DFT results

With PET-OMat-S (machine-learned potential), we obtain for LaCuNb2O7Br (P4/mmm) a volume of 15.3 A^3/atom.
With GGA-PBEsol, we obtain for CsLiHgTe2 (I-4m2) a volume of 32.6 A^3/atom.
With r2SCAN meta-GGA, we obtain for V2CrRuN4 (P3m1) (-3.6% uniaxial strain along [1-100]) a volume of 8.5 A^3/atom.
With SevenNet-0 (machine-learned potential), we obtain for Ca2OsBiO6 (R-3) (-1% biaxial strain in the (0001) plane) a volume of 14.0 A^3/atom.
With r2SCAN meta-GGA, we obtain for Hf2Ti2In (Pmmm) (+1% biaxial strain in the (001) plane) a volume of 20.3 A^3/atom.
With r2SCAN meta-GGA, we obtain for aluminium selenide (Al2Se3) (Pna21) (-1.6% uniaxial strain along [100]) a volume of 21.8 A^3/atom. Measurements on unstrained Al2Se3 (Cc) find a volume of 24.63 Å³/atom (diffraction).
Calculations on Pb4SnSe2Te3 (R-3m) with optPBE-vdW yield a volume of 33.2 A^3/atom.
Calculations on VMo5N3 (P3m1) with GGA-PBEsol yield a volume of 11.5 A^3/atom.